First-principles data

Compound	Symmetry	Case	observed	Theory	Remark	Result
AlH3	Fd-3m	-	AlH3 (R-3c): optical gap 3.72 eV (powder, UV-vis diffuse reflectance absorption edge)	HSE06@PBE	-	computed band gap 4.2 eV
Ga2In2SSe3	P3m1	Se-site As (As_Se) (site 3 of 3), 16.7% As doping	-	r²SCAN+D3(BJ)	-	computed HOMO-LUMO gap 0.000 eV
Ga2In3AlP2Sb4	C2	-	-	DFT-LDA	-	alloy formation enthalpy from the I-4m2 parent compounds In2GaPSb2 and Al2GaPSb2 0.323 meV per atom
Ga2AlBN2P2	Pm	-	-	PET-OMat-S (machine-learned potential)	-	polycrystalline longitudinal sound velocity 7.569 km s⁻¹; vt (polycrystal) 4.469 km s⁻¹; θD from the mean sound velocity 614.5 K
Ta2O5	Cmmm	(010) surface, 19.5 Å film	Ta2O5 (phase not stated): electron affinity 3.3 eV	GGA-PBEsol	-	CBM depth below vacuum 4.7 eV
GaInS2	R3m	-	-	PET-OMAD-S+D3(BJ) (machine-learned potential)	without LO-TO splitting	highest Γ-point phonon frequency 332 cm^-1
InSc2N3	P-3m1	-	-	GGA-PBEsol	-	E_f -1.3 eV/atom
platinum(IV) sulfide	P-3m1	ultrathin sheet, layer count 1	-	PBE+D3(BJ)	-	average electron effective mass 0.39 m_e
Mg6P3Br2Cl	R32	-	-	GGA-PBE	-	E_f -0.8 eV/atom
cubic strontium stannate	Pm-3m	-	-	GGA-PBEsol	doubtful	harmonic average of the effective mass of holes over crystal directions 0.973 m_e
diamond cubic silicon(111) surface	Fd-3m	hydrogen-terminated film, 12.6 Å thick	bulk Si (Fd-3m): smallest direct gap 3.4 eV (300 K)	HSE	-	computed smallest direct gap 2.442 eV
SnHfO4(100) surface	Cmmm	6.7-Å-thick slab	-	HSE06@PBE	-	VBM depth below vacuum 8.9 eV